According to DFT-r2SCAN, Cs2NaNF6 in Fm-3m has a mean electron effective mass of 1.64 electron masses.
According to DFT-HSE06, Fe5Ge2Si in Fmmm (remark: not the ground state) has a calculated band gap of 0.00 eV.
According to DFT-r2SCAN, Ti3WCu3 in R3m has a formation energy of 0.17 eV per atom.
At the r²SCAN+D3(BJ) level, Ta2Te3 in C2/m (-1% uniaxial deformation along [010]) shows a density of states within about 0.2 eV of the Fermi level of 0.380 states/eV per atom, an energy relative to the unstrained cell of 1.197 meV/atom and a uniaxial stress, positive in tension of -1.117 GPa.
According to DFT-PBEsol, HfNb2O8Ta in C2/m has a formation energy of -2.86 eV per atom.
According to DFT-PBEsol, MgPd2Zr in P4/mmm (remark: without LO-TO splitting) has a highest zone-center phonon frequency of 265 cm⁻¹.
At the PET-OMat-S (machine-learned potential) level, Ce4CuIn3 in P4/mmm shows a bulk modulus of 45 GPa.
At the PET-OMat-S (machine-learned potential) level, Ti2FeN in P63/mmc shows a lowest optical phonon at the zone centre (negative if imaginary) of 50.33 cm⁻¹.
At the DFT-r2SCAN level, Ag2Al2STe3 in P1 (P1 order with 50% unlike pairs) shows an energy relative to the C2 order of 0.000 meV/atom.
According to DFT-r2SCAN, Ca2CO4 in Pnma has a volume of 12.3 Å³ per atom.
At the SCAN+rVV10 level, NiRu7 in Fm-3m (remark: doubtful) shows a density of states within about 0.2 eV of the Fermi level of 0.888 states/eV per atom.
At the r²SCAN+rVV10 level, stannic selenide in R-3m shows a volume of 26.6 Å³ per atom. Measurements on SnSe2 (P-3m1) find a volume of 25.73 Å³/atom (diffraction).
According to PET-OMAD-S (machine-learned potential), MgSiO3 post-perovskite in Cmcm has a volume of 8.2 Å³ per atom. When MgSiO3 (Pbca) is measured, the volume is 10.42 Å³/atom (diffraction).
According to MACE-MPA-0 (machine-learned potential), Ba8LaSe10Y in P4 has an elastic constant C44 of 15.69 GPa, a Poisson's ratio (Hill average) of 0.258, a longitudinal speed of sound in a polycrystal of 3.665 km/s, a transverse speed of sound in a polycrystal of 2.092 km/s and an elastic Debye temperature of 212.5 K.
According to DFT (LDA), Bi2SbZr3 in Cmcm (-3% uniaxial deformation along [010]) has a density of states within about 0.4 eV of the Fermi level of 0.664 states/eV per atom.
According to HISS, Ca3Nb2O9Ti in P-3m1 has a calculated band gap of 0.00 eV.